{"compound": "Sc2TiTe4", "space_group": "Cmmm", "method": "HSE12", "DOS within ~0.2 eV of EF [states/eV per atom]": 0.163, "degree of spin polarisation around EF [%]": 61.85, "largest local spin magnetic moment μ_spin [μB]": 1.512}
{"compound": "Au2 Ca1 Ge2", "space_group": "I4/mmm", "method": "PBEsol+D3(BJ)", "DOS within ~0.2 eV of EF [states/eV per atom]": 0.288}
{"compound": "PtPdNi4", "space_group": "F-43m", "method": "PBEsol+SOC", "DOS within ~0.2 eV of EF [states/eV per atom]": 1.718, "largest local spin magnetic moment μ_spin [μB]": 0.628, "highest atom-resolved orbital moment mL in absolute value [μB]": 0.144}
{"compound": "fluorite-type Al₂Cu", "space_group": "Fm3̄m", "method": "PBEsol", "DOS within ~0.2 eV of EF [states/eV per atom]": 0.281, "mean magnitude of the group velocity on the Fermi surface [10⁵ m/s]": 11.40, "shear modulus (VRH average) [GPa]": 59.07, "modulus of elasticity (Hill average) [GPa]": 148.5, "energy relative to the I4/mcm phase [meV atom⁻¹]": -1.29, "ν (Hill average)": 0.257, "lab value": "Al2Cu (I4/mcm): shear modulus 41.4 GPa (4.2 K, ultrasonic pulse-echo), Young's modulus 103 GPa, Poisson's ratio 0.34"}
{"compound": "Hf4CoSi", "space_group": "I422", "method": "WC", "DOS within ~0.2 eV of EF [states/eV per atom]": 1.101}
{"compound": "Ba2 Hg1 Ni1", "space_group": "R3m", "system": "fixed Ba₂NiZn cell", "method": "HSE06", "DOS within ~0.2 eV of EF [states/eV per atom]": 0.628, "mean magnitude of the group velocity on the Fermi surface [10⁵ m/s]": 3.794}
{"compound": "Ge1 In1 Te2", "space_group": "R3̄m", "method": "PBEsol", "DOS within ~0.2 eV of EF [states/eV per atom]": 0.413, "mean magnitude of the group velocity on the Fermi surface [10⁵ m/s]": 7.501}
{"compound": "Ti₂CGe MAX phase", "space_group": "P6₃/mmc", "system": "+1.5% isotropic strain within the (101̄0) plane", "method": "HSE03", "DOS within ~0.2 eV of EF [states/eV per atom]": 0.326, "energy relative to the unstrained structure [meV atom⁻¹]": 7.067, "half-trace of the in-plane stress tensor (compression negative) [GPa]": 5.561}
{"compound": "Si6 Ta1 V2", "space_group": "C222", "method": "OFR2", "DOS within ~0.2 eV of EF [states/eV per atom]": 0.470}
{"compound": "Ge1 Rh1 Sc1", "space_group": "P6̄2m", "system": "fixed ScCuGe cell", "method": "r²SCAN", "DOS within ~0.2 eV of EF [states/eV per atom]": 0.362}
{"compound": "Cu1 Sr2", "space_group": "Pnnm", "method": "r²SCAN", "DOS within ~0.2 eV of EF [states/eV per atom]": 0.662}
{"compound": "Al1 Ru3 Ti2", "space_group": "P4/mmm", "system": "+2.4% isotropic strain within the (001) plane", "method": "HSE06", "DOS within ~0.2 eV of EF [states/eV per atom]": 0.331, "energy relative to the unstrained structure [meV atom⁻¹]": 24.90, "half-trace of the in-plane stress tensor (compression negative) [GPa]": 11.23}
{"compound": "Ge1 Pb5 Sn2", "space_group": "Pm", "method": "MVS", "DOS within ~0.2 eV of EF [states/eV per atom]": 0.105}
{"compound": "cubic BaFeO₃", "system": "under an applied pressure of 6 GPa", "method": "r²SCAN+SOC", "DOS within ~0.2 eV of EF [states/eV per atom]": 0.155, "largest local spin magnetic moment μ_spin [μB]": 3.390, "highest atom-resolved orbital moment mL in absolute value [μB]": 0.016}
{"compound": "In1 Ru3 Ti4", "space_group": "P4/mmm", "method": "HSE12s", "DOS within ~0.2 eV of EF [states/eV per atom]": 0.339}
{"compound": "Al1 Sb1 Ti1", "space_group": "P4/nmm", "method": "r²SCAN+SOC", "DOS within ~0.2 eV of EF [states/eV per atom]": 0.737}
{"compound": "Nb2 V1 Zn1", "space_group": "P4/mmm", "method": "AM05", "DOS within ~0.2 eV of EF [states/eV per atom]": 0.876, "mean magnitude of the group velocity on the Fermi surface [10⁵ m/s]": 3.269}
{"compound": "Ga1 Pd4 Sn1 Zn2", "space_group": "P4/mmm", "method": "HSE06", "DOS within ~0.2 eV of EF [states/eV per atom]": 0.307}
{"compound": "Al2 Sc3 Zn1", "space_group": "P4/mmm", "method": "r²SCAN", "DOS within ~0.2 eV of EF [states/eV per atom]": 0.501, "polarization-averaged intraband plasma energy [eV]": 3.428, "bare in-plane plasma frequency ωp,ab [eV]": 3.708, "c-axis Drude plasma frequency [eV]": 2.786, "mean ρ0 × λ over crystal directions [10⁻¹⁶ Ω m²]": 18.73, "resistivity–mean free path product in the basal plane [10⁻¹⁶ Ω m²]": 16.03}
{"compound": "As1 Bi3 Nb3 Ta1", "space_group": "Pmm2", "system": "[010] axis strained uniaxially by +1.2%", "method": "PBEsol", "DOS within ~0.2 eV of EF [states/eV per atom]": 0.289, "energy relative to the unstrained structure [meV atom⁻¹]": 0.923, "uniaxial stress (tension positive) [GPa]": 1.069}
{"compound": "Rh3 Ta1", "space_group": "P6₃/mmc", "method": "r²SCAN+rVV10", "DOS within ~0.2 eV of EF [states/eV per atom]": 0.638}
{"compound": "Pt1 S6 V1 Zr1", "space_group": "P3m1", "system": "fixed HfZrPtS₆ cell", "method": "PBEsol", "DOS within ~0.2 eV of EF [states/eV per atom]": 0.392, "degree of spin polarisation around EF [%]": 77.63, "largest local spin magnetic moment μ_spin [μB]": 1.660}
{"compound": "La1 Zn4", "space_group": "I4/mmm", "method": "vdW-DF-C09", "DOS within ~0.2 eV of EF [states/eV per atom]": 0.315}
{"compound": "1T-silicon ditelluride", "system": "[112̄0] axis strained uniaxially by -1%", "method": "LDA", "DOS within ~0.2 eV of EF [states/eV per atom]": 0.471, "mean magnitude of the group velocity on the Fermi surface [10⁵ m/s]": 5.321}
{"compound": "Ba2 Mn1 O2 P2 Zn2", "space_group": "I4/mmm", "system": "fixed Ba₂MnZn₂As₂O₂ cell", "method": "PBEsol", "DOS within ~0.2 eV of EF [states/eV per atom]": 0.338, "degree of spin polarisation around EF [%]": -72.04, "largest local spin magnetic moment μ_spin [μB]": 3.818}
{"compound": "Al1 Ca1 O1 Y2", "space_group": "P4/mmm", "method": "r²SCAN", "DOS within ~0.2 eV of EF [states/eV per atom]": 0.402, "polarization-averaged intraband plasma energy [eV]": 3.071, "bare in-plane plasma frequency ωp,ab [eV]": 3.237, "c-axis Drude plasma frequency [eV]": 2.707, "mean ρ0 × λ over crystal directions [10⁻¹⁶ Ω m²]": 23.43, "resistivity–mean free path product in the basal plane [10⁻¹⁶ Ω m²]": 20.79}
{"compound": "As1 Bi1 Sb2 Y4", "space_group": "Cmmm", "method": "HSE06", "DOS within ~0.2 eV of EF [states/eV per atom]": 0.093}
{"compound": "La2 Sc1 Y1", "space_group": "Pmmm", "method": "r²SCAN", "DOS within ~0.2 eV of EF [states/eV per atom]": 1.067, "mean magnitude of the group velocity on the Fermi surface [10⁵ m/s]": 3.349, "polarization-averaged intraband plasma energy [eV]": 3.750, "mean ρ0 × λ over crystal directions [10⁻¹⁶ Ω m²]": 15.66}
{"compound": "BaCd2Sb", "space_group": "P4mm", "system": "on the lattice of BaIn2Sb", "method": "SCAN+rVV10", "DOS within ~0.2 eV of EF [states/eV per atom]": 0.475, "mean magnitude of the group velocity on the Fermi surface [10⁵ m/s]": 4.538}
{"compound": "Mo₂AlC MAX phase", "method": "PBEsol", "DOS within ~0.2 eV of EF [states/eV per atom]": 0.485}
{"compound": "Al2 Pt3 Sr1", "space_group": "P6/mmm", "system": "fixed LaPt₃Al₂ cell", "method": "r²SCAN", "DOS within ~0.2 eV of EF [states/eV per atom]": 0.258, "polarization-averaged intraband plasma energy [eV]": 5.701, "bare in-plane plasma frequency ωp,ab [eV]": 3.359, "c-axis Drude plasma frequency [eV]": 8.656, "mean ρ0 × λ over crystal directions [10⁻¹⁶ Ω m²]": 15.17, "resistivity–mean free path product in the basal plane [10⁻¹⁶ Ω m²]": 33.73}
{"compound": "Ca1 P3 Rh4", "space_group": "P4/mmm", "method": "LDA", "DOS within ~0.2 eV of EF [states/eV per atom]": 0.341}